tungsten molybdenum sulfide (WMoS<sub>4</sub>) (Pm, #6), +1.2% biaxial strain in the (001) plane; DFT (PBEsol); computed band gap: 0.00 eV; vs experimental value: unstrained WMoS4 (alloy, P63/mmc): band gap 1.4 eV (photoluminescence at ambient conditions)
niobium vanadium nitride (NbVN<sub>2</sub>) (Pmm2, #25), -1% uniaxial strain along [100]; DFT (PBE); computed band gap: 0.00 eV
Sn<sub>2</sub>Si<sub>3</sub>Ge<sub>5</sub> (I-4m2, #119); DFT (PBE) (remark: doubtful: the gap is so narrow that the bands may be crossed or inverted); computed band gap: 0.12 eV
calcium gallium nitride (CaGaN) (P4/nmm, #129), -1.6% biaxial strain in the (001) plane; DFT (PBE); computed band gap: 0.00 eV
scandium indium nitride (ScInN<sub>2</sub>) (C2/m, #12); HSEsol; computed band gap: 2.54 eV
In<sub>6</sub>PAs<sub>5</sub> (Cm, #8), -4.5% biaxial strain in the (100) plane, other dimensions held; DFT (PBEsol) (remark: doubtful: the gap is so narrow that the bands may be crossed or inverted); computed band gap: 0.12 eV
zinc telluride (P6<sub>3</sub>mc, #186), +2% biaxial strain in the (0001) plane, other dimensions held; GLLB-SC; computed band gap: 1.79 eV; vs experimental value: unstrained ZnTe (cubic, F-43m): band gap 2.26 eV (300 K)
rutile SnO2 (P42/mnm); r2SCAN meta-GGA; computed band gap: 1.56 eV; vs experimental value: band gap 3.47 eV (298 K)
SrRuO3 (I4/mcm), -2.4% biaxial strain in the (100) plane, other dimensions held; DFT (PBE); computed band gap: 0.00 eV; vs experimental value: unstrained SrRuO3 (phase not stated): band gap 0 eV (metallic, no gap)
SnZnO2 (P4mm), at 4 GPa; optB88-vdW; computed band gap: 0.95 eV
Al<sub>3</sub>B<sub>3</sub>N<sub>5</sub>Sb (Amm2, #38); PBE+D3(BJ); computed band gap: 0.00 eV
GeBi<sub>4</sub>Te<sub>7</sub> (P-3m1, #164), +0.5% biaxial strain in the (0001) plane; DFT-LDA; computed band gap: 0.30 eV; vs experimental value: unstrained GeBi4Te7 (P-3m1): band gap 0.21 eV (powder, temperature dependence of resistivity in the intrinsic region)
Al8C4S3O (R3m); GLLB-SC; computed band gap: 1.54 eV
zinc-blende GaAs (F-43m); HSE06 hybrid DFT; computed band gap: 1.42 eV; vs experimental value: band gap 1.42 eV (zincblende, 300 K, spectroscopic ellipsometry)
zirconium titanium silicide (ZrTiSi<sub>2</sub>) (Pmc2<sub>1</sub>, #26), -0.5% uniaxial strain along [001]; DFT (PBE); computed band gap: 0.00 eV
hafnium nickel silicide (HfNiSi<sub>2</sub>) (Pmma, #51), on the lattice of HfPtSi2; DFT (PBE); computed band gap: 0.00 eV
Co<sub>2</sub>OTe (P3m1, #156), +3.6% uniaxial strain along [11-20]; DFT (PBEsol); computed band gap: 0.00 eV
indium gallium nitride (InGa<sub>2</sub>N<sub>3</sub>) (I-4m2, #119), -1% biaxial strain in the (001) plane; HSE06@PBE; computed band gap: 1.81 eV
lead(II) selenide, atomically thin sheet, -1.2% biaxial strain in its plane; HSEsol; computed band gap: 1.69 eV
Zn<sub>2</sub>SeTe (R3m, #160), +1.5% biaxial strain in the (0001) plane; GW (G0W0 from PBE); computed band gap: 1.42 eV; vs experimental value: unstrained ZnSe0.5Te0.5 (alloy, F-43m): band gap 2.3 eV
gallium aluminum antimonide (GaAl<sub>2</sub>Sb<sub>3</sub>) (P3m1, #156), +1.6% biaxial strain in the (10-10) plane; PBE+SOC (remark: doubtful: the gap is so narrow that the bands may be crossed or inverted); computed band gap: 0.06 eV
sodium lanthanum titanate (I-42m, #121); DFT-LDA; computed band gap: 2.06 eV
Pb<sub>8</sub>S<sub>3</sub>Se<sub>5</sub> (Pm, #6), +1.6% biaxial strain in the (001) plane, other dimensions held; HSE06 hybrid DFT; computed band gap: 0.95 eV
CdCl2-type NiCl2 (R-3m), at 3 GPa; DFT-LDA; computed band gap: 0.46 eV; vs experimental value: NiCl2 (R-3m) at ambient pressure: band gap 4.7 eV (single crystal, 100 K, photoconductivity)
iron palladium (R-3m, #166), no spin; r2SCAN meta-GGA; computed band gap: 0.00 eV
WMo<sub>3</sub>S<sub>6</sub>Se<sub>2</sub> (Pm, #6), +1% uniaxial strain along [010], other dimensions held; DFT-LDA; computed band gap: 0.79 eV
Sc2AlN3 (P-3m1); GW (G0W0 from LDA); computed band gap: 1.42 eV
trigonal tellurium, at 1.5 GPa; WC; computed band gap: 0.00 eV; vs experimental value: Te (P3121) at ambient pressure: band gap 0.34 eV (crystalline Te)
PbSi<sub>4</sub>C<sub>4</sub>Sn (P3m1, #156); DFT (PBE); computed band gap: 0.00 eV
niobium titanium oxide (Nb<sub>3</sub>TiO<sub>8</sub>) (Cmmm, #65), -3% uniaxial strain along [010]; DFT-LDA; computed band gap: 0.00 eV
51R-SiC (R3m), +1.5% uniaxial strain along [0001]; r2SCANh; computed band gap: 2.89 eV; vs experimental value: unstrained SiC (4H, P63mc): band gap 3.3 eV
cesium rubidium zirconium chloride (CsRbZrCl<sub>6</sub>) (F-43m, #216), +1.6% uniaxial strain along [110]; HSE06@PBE; computed band gap: 5.35 eV